When Cr1 Mn2 (Fd-3m) (at the lattice parameters of WMn2) is calculated with DFT-PBEsol, the net magnetic moment μ is 0.00 μ_B/atom.
We ran PET-OMat-S (machine-learned potential) on MgCo6GaC2 (Fm-3m) and found that its E_form is -0.12 eV/atom.
When Nb1 S2 Se2 Sn1 (P-3m1) is calculated with rev-vdW-DF2, the unit-cell parameter a is 3.588 angstrom, the lattice parameter c is 11.97 angstrom, the ρ is 5.397 g/cm^3 and the mean distance to the closest neighbouring atom is 2.600 angstrom.
Experiment gives Na2O (Fm-3m) a formation enthalpy of -414.22 kJ/mol (298.15 K). We ran DFT (r2SCAN) on Na2O (I41/amd) and found that its E_form is -1.16 eV/atom.
When Co1 Fe4 Ni1 Pd2 (I4/mmm) is calculated with DFT (LDA), the lowest zone-center optical phonon frequency (negative if imaginary) is 87.13 cm^-1.
We ran DFT (r2SCAN) on Fe3 Ni12 Pd1 (P4/mmm) and found that its net magnetic moment μ is 1.13 μ_B/atom.
When F1 Ga1 S1 (Amm2) is calculated with HSE06+D3 (remark: doubtful: two programs disagree under rev-vdW-DF2), the lattice parameter c is 5.782 angstrom.
We ran DFT (r2SCAN) on Ta3 W13 (Amm2) (at p = 7.5 GPa) and found that its unit-cell parameter a is 6.332 angstrom, its unit cell dimension b is 8.960 angstrom, its lattice parameter c is 8.968 angstrom, its ρ is 19.14 g/cm^3, its mean distance to the closest neighbouring atom is 2.729 angstrom and its smallest first-neighbour distance of tantalum is 2.739 angstrom.
When Nd2FeCoO6 (P4/mmm) (at 10 GPa) is calculated with DFT-PBEsol, the change in cell volume is -4.777 %.
When C3 Nb1 Ta5 (P31m) is calculated with DFT-PBEsol, the electronic density of states near the Fermi level (within about 0.2 eV) is 0.262 states/eV per atom, the shear modulus (VRH average) is 143.7 GPa, the aggregate Young's modulus Y (VRH) is 365.4 GPa, the C11 is 484.1 GPa, the C12 is 163.9 GPa and the C13 is 147.8 GPa.
We ran DD-PBE0 on As1 F5 N2 (Immm) and found that its theoretical electronic band gap is 10.71 eV.
We ran rev-vdW-DF2 on GePBr (P63mc) (at 2 GPa) and found that its volume per atom is 21.8 Å^3/atom.
We ran r2SCAN+SOC on Cs2 F4 Sr1 (I4/mmm) (remark: doubtful) and found that its harmonic mean of the directional hole effective masses is 4.461 m_e.
When Cl6 Cs3 Rh1 (R-3) is calculated with DFT (r2SCAN), the E_form is -1.72 eV/atom.
When rhombohedral Bi (R-3m) (+1.5% uniaxial strain along [11-20]) is calculated with DFT (LDA), the strain energy is 1.328 meV/atom and the stress along the uniaxial loading direction (positive for tension) is 0.838 GPa.
When C4H5NO4S (P-1) is calculated with HSE06+D3(BJ), the theoretical minimum direct energy gap is 4.802 eV.
When Al1 In2 N5 Sc2 (R-3m) (R-3m site ordering, fraction of unlike pairs = 0%) is calculated with DFT-PBEsol, the volume per atom is 11.2 Å^3/atom.
When unstrained FeNi (P4/mmm) is measured, a = 2.533, c = 3.582 Å (diffraction). When unstrained FeNi (tetrataenite, P4/mmm) is measured, the density is 8.28 g/cm³. We ran DFT-PBEsol on L10 FeNi (P4/mmm) (-2.4% uniaxial strain along [001]) and found that its unit-cell parameter a is 2.496 angstrom, its lattice parameter c is 3.440 angstrom, its ρ is 8.878 g/cm^3, its mean distance to the closest neighbouring atom is 2.464 angstrom, its smallest first-neighbour distance of nickel is 2.464 angstrom and its distance from Ni to its farthest first-shell neighbor is 2.496 angstrom.
When BaLaNiSbO6 (Cm) (at 4 GPa) is calculated with evGW0@r2SCAN, the theoretical electronic band gap is 4.63 eV.
We ran SevenNet-l3i5 (machine-learned potential) on Ce1 F1 Se1 (P63/mmc) (remark: without LO-TO splitting) and found that its highest optical phonon frequency at Γ is 286 cm^-1.
When Ge2 Hf1 O8 Sn1 (C2/m) is calculated with DFT-PBEsol (remark: without LO-TO splitting), the highest optical phonon frequency at Γ is 792 cm^-1.
When Pt7Ag4 (C2/m) is calculated with SevenNet-l3i5 (machine-learned potential), the lowest zone-center optical phonon frequency (negative if imaginary) is 47.01 cm^-1.
We ran DFT-PBEsol on Au8 Cd3 (C2/m) and found that its bulk modulus B is 144 GPa.
Measurements on unstrained Hf1 S3 (ZrSe3 type, P21/m) find an optical gap of 1.95 eV (diffuse reflectance spectroscopy). When Hf1 S3 (P21/m) (uniaxially strained by +1% along [010]) is calculated with SCAN0, the theoretical electronic band gap is 2.91 eV.